Simulation summary

Compound	Space group	Case	Functional	Remark	Result	measured
AlHf2C	R-3m	-	OFR2	-	mean density of states in a window of roughly ±0.2 eV centred on E_F 0.279 states/eV per atom; mean carrier speed at the Fermi energy 5.593 10⁵ m/s	-
LuSbO4	P2/c	-	MGGAC	-	average electron effective mass 0.41 m_0	-
K2Li4PSb	Pmm2	-	PET-MAD-S 1.6 (machine-learned potential)	-	V/N 24.2 Å³/atom	-
Al4Sb3Se	Pmm2	-	r²SCAN-L	-	V/N 22.6 Å³/atom	-
MnGe	P6/mmm	-	r²SCAN+rVV10	-	mean density of states in a window of roughly ±0.2 eV centred on E_F 0.322 states/eV per atom; spin polarization P close to the Fermi level -30.24 %; highest spin magnetic moment among all atomic sites 2.455 μ_B	MnGe (P213): ordered moment = 1.81 μB (for Mn, in a model of a helix of constant moment, at 1.8 K, by neutron diffraction, on a powder)
PtPd2Te6	R-3	-	DFT-PBEsol	-	polycrystalline longitudinal sound velocity 3.551 km s⁻¹; speed of sound (shear waves, polycrystal) 1.922 km s⁻¹; Debye temperature derived from elastic moduli 221.3 K	-
Co2Nb	Immm	-	optB88-vdW	-	mean density of states in a window of roughly ±0.2 eV centred on E_F 1.420 states/eV per atom; mean carrier speed at the Fermi energy 2.318 10⁵ m/s; spin polarization P close to the Fermi level -43.65 %; highest spin magnetic moment among all atomic sites 0.874 μ_B	-
CoRuAg	I4mm	-	DFT-PBEsol	without LO-TO splitting	maximum zone-center phonon frequency (no LO-TO splitting) 284 1/cm	-
GeBi2Te4	R-3m	uniaxial strain ∥ [1-100]: -1.2%	rVV10	-	strain-induced change in total energy 0.784 meV atom⁻¹; uniaxial stress (+ tensile, − compressive) -0.613 GPa	-
Al4Co	R-3m	-	LAK	-	mean density of states in a window of roughly ±0.2 eV centred on E_F 0.396 states/eV per atom; spin polarization P close to the Fermi level -20.20 %; highest spin magnetic moment among all atomic sites 1.325 μ_B	-
famatinite Cu3SbS4	I-42m	+2.4% biaxial strain in the (100) plane	DFT-PBEsol	without LO-TO splitting	maximum zone-center phonon frequency (no LO-TO splitting) 298 1/cm	Cu3SbS4 (I-42m): highest zone-centre phonon = 340 cm⁻¹ (nanostructure, micro-Raman)
InGaB3As5	Cm	-	DFT-PBEsol	-	frequency of the highest optical mode at Γ in the computed cell 636.1 1/cm; ΔE_mix vs. Cm GaB4As5 and Cm GaIn4As5 110.8 meV atom⁻¹	-